First-principles data

Within HSE06, Ba2GeO4 (Fddd) (remark: without LO-TO splitting) is found to have a maximum zone-center phonon frequency (no LO-TO splitting) of 740 1/cm.
Within PBEsol, HfNbPtSe₆ (P3m1, trigonal) is found to have an average DOS within approximately ±0.2 eV of the Fermi level of 0.318 states/eV per atom.
Within r2SCAN+SOC, La₃Y₂LuSe₃S₃ (Cm, monoclinic) is found to have an E_f of -2.2 eV atom⁻¹.
Within r2SCAN, ScHfW₄ (F4̄3m, cubic) is found to have an EPC constant λ of 0.222 and an electron mean free path at room temperature of 9.442 nm.
KLi₂AsS₄ (I4̄2m, tetragonal) was studied in PBEsol, where its mean atomic volume equals 22 Å³ per atom.
Within TPSS, CaAg₅ (F4̄3m, cubic) (remark: doubtful: it includes the strain energy of another functional's geometry) is found to have an E_f of -0.1 eV atom⁻¹.
PbSi₆C (P3m1, trigonal) was studied in PET-OMat-S (machine-learned potential), where its E_f equals 0.4 eV atom⁻¹.
Ba2SrCaTe4 (Cmmm) was studied in HSE06, where its calculated VBM–CBM gap equals 2.3 eV.
Sc2SeS (R-3m) was studied in PBEsol, where its average DOS within approximately ±0.2 eV of the Fermi level equals 0.492 states/eV per atom, its average Fermi velocity equals 4.191 10⁵ m/s, its isotropic shear modulus μ (Hill approximation) equals 50.55 GPa, its VRH Young's modulus equals 129.4 GPa, its elastic tensor component C11 equals 160.2 GPa and its elastic tensor component C12 equals 58.72 GPa.
Within HSE06, CsInMo₂O₈ (P3̄m1, trigonal) (remark: without LO-TO splitting) is found to have a maximum zone-center phonon frequency (no LO-TO splitting) of 1012 1/cm.
CdRhF₆ (R3̄, rhombohedral) was studied in HISS, where its calculated VBM–CBM gap equals 3.5 eV.
Rb2CdSnBr6 (R3) was studied in PBEsol, where its calculated VBM–CBM gap equals 1.4 eV.
Within MACE-MPA-0 (machine-learned potential), ZrPt₇ (Fm3̄m, cubic) is found to have a mean atomic volume of 16 Å³ per atom.
Within PBEsol, Mg2NiN2 (C2/m) (remark: without LO-TO splitting) is found to have a maximum zone-center phonon frequency (no LO-TO splitting) of 714 1/cm.
KAg₃HfSe₄ (P4̄3m, cubic) was studied in PBEsol (remark: without LO-TO splitting), where its maximum zone-center phonon frequency (no LO-TO splitting) equals 257 1/cm.
Within PBEsol, ordered In₀.₂₅Ga₀.₅Al₀.₂₅As₀.₂₅P₀.₇₅ (Cm, monoclinic) (remark: doubtful) is found to have an average high-frequency dielectric constant of 10.78 and a n_avg (long-wavelength limit, mean over directions) of 3.283.
Within vdW-DF-C09, ZnCdP4 (Pc) is found to have an E_f of -0.1 eV atom⁻¹.
YInSe₃ (R3m, rhombohedral) was studied in LDA, where its calculated Eg (direct) equals 0.594 eV.
K₂NaZnF₆ (Fm3̄m, cubic) was studied in HSE06, where its calculated VBM–CBM gap equals 0.0 eV.
Ca3MgN (Pm-3m) (on the lattice of Sr3MgN) was studied in PBEsol, where its average DOS within approximately ±0.2 eV of the Fermi level equals 0.730 states/eV per atom, its directionally averaged bare plasma frequency equals 3.175 eV and its direction-averaged ρλ equals 20.11 10⁻¹⁶ Ω m².
Within LDA, ordered GeS₀.₅Te₀.₅ (Cm, monoclinic) ((100)-plane biaxial strain: +1%) is found to have a mean atomic volume of 23 Å³ per atom.
Within PBEsol, GaPO₄ (I4̄, tetragonal) is found to have a mean atomic volume of 15 Å³ per atom. In experiments on GaPO4 (P3121), the volume is 12.60 Å³/atom (173 K, diffraction).
ordered Ta₀.₅Nb₀.₅WC (P3m1, trigonal) was studied in HSE06, where its calculated VBM–CBM gap equals 0.0 eV.
Within HSE06, alpha-Zn₂V₂O₇ (shear strain of +0.75% between the [010] and [100] directions) is found to have a calculated Eg (direct) of 4.146 eV.
ordered In₀.₅Al₀.₅BP₂ (Pmm2, orthorhombic) (7.5 GPa) was studied in PBEsol, where its lowest optical phonon frequency at Γ (imaginary shown as negative) equals 72.74 1/cm.
Ag2HgGeS4 (I-42m) (-3% biaxial strain in the (001) plane, other dimensions held) was studied in PBEsol (remark: without LO-TO splitting), where its maximum zone-center phonon frequency (no LO-TO splitting) equals 400 1/cm.
Within HSE06, Sr₂NiAl (R3m, rhombohedral) (remark: without LO-TO splitting) is found to have a maximum zone-center phonon frequency (no LO-TO splitting) of 265 1/cm.
Within PBEsol+U, Sr2K2NiO2S2 (I4/mmm) (on the lattice of Sr2K2NiO2Se2) is found to have a magnetic moment of 0.2 μ_B/atom.
Within HSE06, Ti3Mo5 (Cmmm) is found to have an E_f of 0.0 eV atom⁻¹.
Within r2SCAN+SOC, D03 Fe3Ga (Fm-3m) (+6.75% shear strain between [001] and [110]) is found to have a magnetic moment of 1.9 μ_B/atom.
Within HSE06, AgSi₂P₃ (Imm2, orthorhombic) is found to have a calculated Eg (direct) of 0.381 eV.
Within PET-OMat-S (machine-learned potential), Hf3Zn (P4/mmm) is found to have an E_f of -0.1 eV atom⁻¹.